compound  symmetry  system  functional  remark  result  expt.
Ga9In3Te2SeS9  P31m, trigonal  Ga_S⁰ (site 2 of 4), 24-atom cell  PBE+D3(BJ)  -  mean outward shift of the defect site's first shell of neighbours 0.052 Å; largest shift of a host atom 0.269 Å  -
fcc Ag  -  -  PET-OMAD-S (machine-learned potential)  -  volume 16.6 Å³ per atom  volume = 17.06 Å³/atom (diffraction)
CdS  -  film with its surfaces parallel to the (11-20) planes, about 8 Å thick  PBE  -  ionization energy 6.05 eV  -
AlGaPSb  P3m1, trigonal  (11-20) slab, 6.1 Å film  PBE+D3(BJ)  -  electron affinity 4.60 eV  -
InCuO2  P3m1, trigonal  (11-20) slab, 3.4 Å film  PBE  -  calculated band gap 0.65 eV  -
ZnMgO2  Cmmm, orthorhombic  -  r²SCAN0  -  calculated band gap 4.78 eV  ZnMgO2 (alloy, P63mc): band gap = 4.5 eV (film)
TiZrSr2O6  Fm-3m, cubic  -  PET-MAD-S 1.6+D3(BJ) (machine-learned potential)  doubtful: the cell and its end members may not have kept one structure  energy of mixing from SrTiO3 and SrZrO3 in the Pm-3m structure 1.192 meV/atom  -
BiSbO4  Cmmm, orthorhombic  Va_O⁰ (3-fold site), 24-atom cell  r2SCAN  -  largest shift of a host atom 0.181 Å  -